* BaAg₂ZrTe₄ [Cmm2, orthorhombic], +3% uniaxial strain along [100]: DFT (r2SCAN) (remark: without LO-TO splitting) highest-frequency Γ mode without LO–TO splitting 231 1/cm
* Sb2PAs [P-4m2]: PET-OMAD-S (machine-learned potential) (remark: without LO-TO splitting) highest-frequency Γ mode without LO–TO splitting 202 1/cm
* SnGeSeTe [R3m], +3% uniaxial strain along [0001]: DFT (r2SCAN) (remark: without LO-TO splitting) highest-frequency Γ mode without LO–TO splitting 183 1/cm
* ordered MnZr₀.₅Ti₀.₅O₃ [R3, rhombohedral]: SevenNet-0 (machine-learned potential) (remark: not the ground state; without LO-TO splitting) highest-frequency Γ mode without LO–TO splitting 610 1/cm
* PbSi5C5Sn [P3]: PET-OMat-S (machine-learned potential) (remark: without LO-TO splitting) highest-frequency Γ mode without LO–TO splitting 741 1/cm
* Cu₂O (dicopper oxide) [Pn3̄m, cubic]: DFT-PBEsol (remark: without LO-TO splitting) highest-frequency Γ mode without LO–TO splitting 669 1/cm; vs measured: highest zone-centre phonon = 605 cm⁻¹ (cuprite, single crystal, infrared reflectance with Kramers-Kronig transformation)
* Cu3Au-type HfRh₃, -1.2% biaxial strain in the (001) plane: DFT (r2SCAN) (remark: without LO-TO splitting) highest-frequency Γ mode without LO–TO splitting 216 1/cm
* W7Re [C2/m]: SevenNet-0 (machine-learned potential) (remark: without LO-TO splitting) highest-frequency Γ mode without LO–TO splitting 134 1/cm
* AlP (aluminium phosphide) [F4̄3m, cubic], on the lattice of AlAs: DFT-PBEsol (remark: without LO-TO splitting) highest-frequency Γ mode without LO–TO splitting 377 1/cm; vs measured: unstrained AlP (zincblende, F-43m): zone-centre TO phonon = 439.4 cm⁻¹ (single crystal)
* Al₂O₃ (aluminium oxide) [P4̄m2, tetragonal]: SevenNet-l3i5 (machine-learned potential) (remark: without LO-TO splitting) highest-frequency Γ mode without LO–TO splitting 832 1/cm; vs measured: Al2O3 (corundum, R-3c): highest zone-centre phonon = 751 cm⁻¹ (ceramic, Raman backscattering)
* NbWSi₄ [Amm2, orthorhombic]: PET-OMat-S (machine-learned potential) (remark: without LO-TO splitting) highest-frequency Γ mode without LO–TO splitting 374 1/cm
* rock-salt InAs [Fm-3m]: GFN1-xTB (tight binding) (remark: without LO-TO splitting) highest-frequency Γ mode without LO–TO splitting 208 1/cm; vs measured: InAs (zincblende, F-43m): highest zone-centre phonon = 217.4 cm⁻¹ (300 K, polarized micro-Raman)